Compound  Space group  System  experimental value  Method  Remark  Result
ZrMoAl6  P4/mmm  neutral Mo vacancy, 32-atom cell, from the pure elements  -  PBEsol  -  formation energy 1.42 eV
MnFe7  #65  -  -  LDA  -  density of states within about 0.2 eV of the Fermi level 0.958 states/eV per atom; spin polarisation near the Fermi level 44.63 %; largest spin moment on one atom 2.263 μB
Sr2AuAg3Al4  #115  neutral V(Al) (site 1 of 3), 30-atom simulation cell, with respect to the elemental phases  -  PET-MAD-S 1.6 (machine-learned potential)  -  formation energy 1.09 eV
Mg3TiNi4  #123  (110)-oriented surface, film thickness 8.4 Å  -  PBEsol  -  density of states within about 0.2 eV of the Fermi level 0.653 states/eV per atom
ilmenite-type magnesium metagermanate  #148  Ti(Ge), substitution level 1/8  undoped MgGeO3 (Pbca): optical gap = 5.68 eV (polycrystal, 295 K, diffuse reflectance)  HSE06  -  theoretical widest gap near the Fermi level 5.564 eV; theoretical gap between filled and empty levels 5.564 eV
C15 TaV2  Fd-3m  Sc substituting for Ta, 1 in 8  -  PBEsol  -  density of states within about 0.4 eV of the Fermi level 1.438 states/eV per atom
dicesium selenide  #43  (010)-oriented surface, film thickness 14.4 Å  -  PBEsol+D3(BJ)  -  electron affinity 0.94 eV
Cs2ThCl6  #225  -  Cs2ThCl6 (P-3m1): formation enthalpy = -508.7 kcal/mol, or -2.451 eV/atom (298 K, solution calorimetry)  HSE06  -  formation energy -2.33 eV/atom
Zr6MnSnPb  #174  -  -  r²SCAN  -  theoretical band gap 0.00 eV
SrRu4Sb12  Im-3  Ge substituting for Sb, 1 in 24  -  HSE06  -  substitution energy 0.73 eV
Ca2MnNi3As4  #21  Bi(As) (site 1 of 3), substitution level 1/12  -  r²SCAN  -  density of states within about 0.4 eV of the Fermi level 0.412 states/eV per atom; spin polarisation near the Fermi level 14.65 %; net spin moment of the cell 11.13 μB; largest spin moment on one atom 3.726 μB
Y2Ni2Ga  #71  (100)-oriented surface, film thickness 6.2 Å  -  HSE12s  -  density of states within about 0.2 eV of the Fermi level 0.676 states/eV per atom
AgZnCdAlS4  #82  -  -  PET-OMat-S (machine-learned potential)  -  bulk modulus 62 GPa
MoPt4  #87  (100)-oriented surface, film thickness 15.5 Å  -  HISS  doubtful: it includes the strain energy of another functional's geometry  surface energy 2.73 J/m2
LaAl2Si2  #139  neutral V(Al), 45 atoms per supercell  -  HISS  -  density of states within about 0.4 eV of the Fermi level 0.343 states/eV per atom
SrMoF6  #149  Ba(Sr), substitution level 1/6  -  PBEsol  -  net spin moment of the cell 12 μB; largest spin moment on one atom 1.221 μB
Rb2MgCdF6  P4/mmm  neutral Rb vacancy, 40-atom cell, from the pure elements  -  PBEsol  -  formation energy 6.10 eV
BaIr2PdGa4  #166  -  -  SevenNet-l3i5 (machine-learned potential)  -  elastic constant C44 27.04 GPa; Poisson's ratio (Hill average) 0.353; longitudinal speed of sound in a polycrystal 3.503 km/s; transverse speed of sound in a polycrystal 1.668 km/s; elastic Debye temperature 208.7 K
V3FeGaSe8  #160  -  -  OFR2  -  density of states within about 0.4 eV of the Fermi level 0.263 states/eV per atom; spin polarisation near the Fermi level 48.45 %; largest spin moment on one atom 1.453 μB
calcium pyroniobate  #12  (110)-oriented surface, film thickness 16.4 Å  -  HSE06  -  theoretical smallest direct gap 5.453 eV
YAu2GaAl  #129  neutral V(Al), 30 atoms per supercell  -  HSE06  -  density of states within about 0.4 eV of the Fermi level 0.411 states/eV per atom
BiSb3O2S4  #8  -  -  HSE06  doubtful: it includes the strain energy of another functional's geometry  energy of mixing from Bi2OS2 and Sb2OS2 in the C2/m structure 22.06 meV/atom
Y4Co4InGa  #5  -  -  r²SCAN  -  density 6.703 g/cm³; mean distance to the nearest neighbour 2.563 Å; lattice constant a 9.489 Å; lattice constant b 5.426 Å; lattice constant c 7.719 Å; β of the conventional cell 104.7 °
Sc2Ni2Zn  #71  -  -  r2SCAN+rVV10  -  formation energy -0.50 eV/atom
CaTiO3  Imma  N substituting for O (4-fold site), 1 in 24  -  r2SCAN+rVV10  -  net spin moment of the cell 1 μB; largest spin moment on one atom 0.642 μB
Ba2CaTaO6  #12  (010)-oriented surface, film thickness 8.9 Å  -  r²SCAN  -  theoretical band gap 0.00 eV
ZrNbCN  #25  neutral V(Zr) (next to 2 C and 4 N), 32 atoms per supercell  -  HSE12s  -  density of states within about 0.4 eV of the Fermi level 0.271 states/eV per atom
CdHg3Zn2Te6  #6  -  -  evGW@r2SCAN  -  theoretical widest gap near the Fermi level 0.675 eV; theoretical gap between filled and empty levels 0.675 eV
HfPt2S6  #148  -  -  HSE06+D3  -  lattice constant a 6.030 Å; lattice constant c 17.66 Å; density 6.819 g/cm³; mean distance to the nearest neighbour 2.402 Å; mean spacing of the layers 5.886 Å
SrCuO2  #63  Sb(Cu), substitution level 1/8  -  BEEF-vdW  doubtful: it includes the strain energy of another functional's geometry  substitution energy -0.35 eV
Co3Al2Si  #123  (110)-oriented surface, film thickness 5.9 Å  -  r²SCAN  doubtful  spin polarisation near the Fermi level -18.83 %; largest spin moment on one atom 1.210 μB
Ge2SnF8  #12  -  -  rVV10  -  formation energy -2.37 eV/atom